PET-OMAD-S (machine-learned potential) gives As substituting for Ge (next to 1 Ge and 3 Sn) in Ge3Sn (P3m1) (1 in 27) a ΔE_sub of -0.08 eV.
r2SCAN+rVV10 predicts that Mn4CoIr3Si4 (Pm) has an electronic DOS in a window of about ±0.4 eV centered on the Fermi energy of 0.343 states/eV per atom, a spin polarization near E_F of -19.11 % and a maximum spin magnetic moment on a single atom of 3.523 Bohr magnetons.
PET-OMat-S (machine-learned potential) predicts that orthorhombic Ag3Sn intermetallic (Pmmn) has an average volume per atom of 19.5 A^3/atom. In the lab, it shows a volume of 18.49 Å³/atom (diffraction).
rSCAN predicts that P_i^{0} in trigonal Al3P2As (P3m1) (in-plane biaxial strain of -1.2%, (0001) orientation (pseudocubic {111}), 24-atom simulation cell) has a computed max. energy gap near E_F of 0.355 eV and a computed energy separation between the highest filled and lowest empty states of 0.355 eV.
TPSS gives orthorhombic Nb2Hf4TiTaSi8 (Cmmm) an electronic DOS in a window of about ±0.4 eV centered on the Fermi energy of 0.507 states/eV per atom.
r2SCAN meta-GGA gives cubic NiTe2 (nickel telluride) (Pa-3) a cell parameter a of 6.386 Å. When it is measured, a = 6.374 Å (pyrite, synthesized under high pressure).
PET-OMAD-S (machine-learned potential) predicts that a neutral H interstitial in gamma-ZrH (P42/mmc) (32-atom cell, Zr-rich) has a defect formation energy of 0.08 eV.
DFT (PBEsol) predicts that hexagonal MgScPtSi (magnesium scandium platinum silicide) (P63mc) has a lowest zone-center optical phonon frequency (negative if imaginary) of 39.55 cm^-1.
PET-OMat-S (machine-learned potential) predicts that Ge5Si (P3m1) has an average volume per atom of 23.2 A^3/atom.
PET-MAD-S 1.6 (machine-learned potential) gives orthorhombic ordered ZrSi0.5Ge0.5 (Pmn21) an E_form of -0.93 eV atom⁻¹.
DFT (PBE) predicts that Si_As in trigonal ordered Ga0.5Al0.5As0.5Sb0.5 (P3m1) (dopant: Si, 11.1%) has a cell parameter a of 4.192 Å, a c of 6.988 Å, a ⟨d⟩ from the doped site to its 4 NNs of 2.453 Å and a lattice volume change on a per-atom basis of -0.383 %.
PBE+D3 gives the (11-20) surface of CdMgSTe (P3m1) (6.5 Å film) a computed smallest direct gap of 2.315 eV.
DFT (PBEsol) predicts that Zr substituting for Y in LaYO3 (P3m1) (1 in 6) has a net spin magnetization integrated over the cell of 0.998 Bohr magnetons and a maximum spin magnetic moment on a single atom of 0.164 Bohr magnetons.
r2SCAN meta-GGA gives cubic ScN (remark: doubtful: it includes the strain energy of another functional's geometry) an E_form of -2.19 eV atom⁻¹. Experimentally, it has a formation enthalpy of -75 kcal/mol (298 K).
PW91 predicts that the (001) surface of TiSe (Pnma) (9.4 Å film) (remark: doubtful: it includes the strain energy of another functional's geometry) has an E_surf of 1.03 J/m².
r2SCAN meta-GGA predicts that a neutral Sn vacancy in SnS2 (I-42d) (30-atom cell, Sn-rich) has a defect formation energy of 2.67 eV.